| Crystal | Symmetry | System | Method | Mean atomic volume [Å3/atom] | observed |
|---|---|---|---|---|---|
| K2NiF4-type barium orthostannate | - | - | DFT-HSE06 | 16.3 | volume 16.17 Å³/atom (diffraction) |
| SnHfO3 | R3m | -3% biaxial strain in the (0001) plane | DFT-PBEsol | 13.7 | - |
| ScNbMoGa | P4mm | +0.5% biaxial strain in the (110) plane | DFT-PBEsol | 17.2 | - |
| Cs2KOI | P4/mmm | - | TM | 36.5 | - |
| K2CaCdBiSb | I212121 | - | optB88-vdW | 36.1 | - |
| NbPd2Sn | Fm-3m | - | WC | 16.8 | - |
| tantalum pentoxide | Pmmn | +0.8% biaxial strain in the (100) plane | DFT-PBEsol | 13.9 | unstrained Ta2O5 (Pmmm): volume 12.73 Å³/atom (diffraction) |
| BaMgAs2 | P-6m2 | - | DFT (LDA) | 26.7 | - |
| VZrSnSe6 | R3 | - | r²SCAN+rVV10 | 24.3 | - |
| Ge5SiN8 | R-3m | - | DFT-r2SCAN | 9.6 | - |
| AgGa2AsS2 | I-4m2 | - | r²SCAN+D4+SOC | 21.7 | - |
| MgZnO2 | P4/mmm | - | DFT-PBEsol | 9.6 | - |
| CdGaAsS | R3m | +1% biaxial strain in the (0001) plane | DFT (LDA) | 23.3 | - |
| CsRbTe | P4/nmm | - | DFT (LDA) | 48.8 | - |
| GaPS2Se2 | P1 | - | DFT-r2SCAN | 24.9 | - |
| PdAu2 | C2/m | - | EAM (force field) | 16.2 | - |
| YLa2Ga3 | P4/mmm | - | MACE-MPA-0 (machine-learned potential) | 25.4 | - |
| CsCl-type LuHg | - | - | DFT (LDA) | 22.4 | volume 23.46 Å³/atom (diffraction) |
| GaIn4As3Sb2 | R3m | - | DFT-r2SCAN | 29.9 | - |
| HfZrNiS4 | Cm | -1% biaxial strain in the (001) plane | HISS | 18.8 | - |
| K2MgSiS4 | I-42m | - | DFT-PBEsol | 22.8 | - |
| YTlSe2 | P63/mmc | +2% biaxial strain in the (0001) plane | DFT-r2SCAN | 29.9 | - |
| In2Al2N3As | Pmm2 | - | PET-OMat-S (machine-learned potential) | 15.7 | - |
| Ta2Nb3HfC6 | P3m1 | - | DFT-PBEsol | 11.2 | - |